Simulation summary

compound & symmetry & case & experimental value & theory & remark & result \\
\hline
MgP4O8 & P-1, No. 2 & - & - & DFT (PBEsol) & - & mean atomic volume 13 Å3/atom \\
CsNaPo & P4/nmm, No. 129 & - & - & mBEEF & - & CBM effective mass 0.22 m_0 \\
MnMoAs2 & Pmn21 & spins up-down-up-down & - & DFT (PBEsol) & - & net magnetization 0.0 μB per atom \\
Ca5Mn5O13 & P4/m, No. 83 & - & - & PET-OMat-S (machine-learned potential) & not the ground state & minimum optical phonon frequency ω_min at the Γ point (imaginary modes negative) -73.31 cm⁻¹ \\
Zr4Ti2NbBi & Amm2, No. 38 & - & - & MACE-MPA-0 (machine-learned potential) & - & mean atomic volume 21 Å3/atom \\
Ni2SiO4 & Fd-3m & at 10 GPa & Ni2SiO4 (Pnma) at ambient pressure: ordered moment 2.03 μB (for Ni, 2 K, neutron powder diffraction) & mBJ & - & max. atomic spin moment ms 1.769 μ_B \\
CuNi2AuIn2 & Cmmm, No. 65 & uniaxial [001] strain of +3% & - & PET-OMAD-S (machine-learned potential) & - & mean atomic volume 17 Å3/atom \\
Ga5AlAs4Sb2 & P3m1, No. 156 & (0001) plane strained biaxially by +1.2% & - & DFT (r2SCAN) & - & lattice constant a 4.157 Å; c 20.27 Å; ρ_calc 5.030 g/cc; average nearest-neighbor distance 2.499 Å; shortest bond length from Al to its first coordination sphere 2.514 Å; maximum distance from Al to its first-shell neighbors 2.680 Å \\
Mg2HgSe2Te & Cm, No. 8 & - & - & DFT (PBEsol) & doubtful & hole eff. mass (directional harmonic avg.) 0.294 m_0 \\
Cr3Mo3Si2 & R-3, No. 148 & - & - & OFR2 & - & mean atomic volume 13 Å3/atom \\
HgBe4S2Te3 & R3m & - & - & r²SCAN-L & doubtful: it includes the strain energy of another functional's geometry & formation enthalpy -0.5 eV atom⁻¹ \\
Zr3Fe2Cu & Cmmm, No. 65 & +2% biaxial strain in (001), no Poisson relaxation & - & BEEF-vdW & - & mean density of states in a window of roughly ±0.2 eV centred on EF 0.700 states/eV per atom \\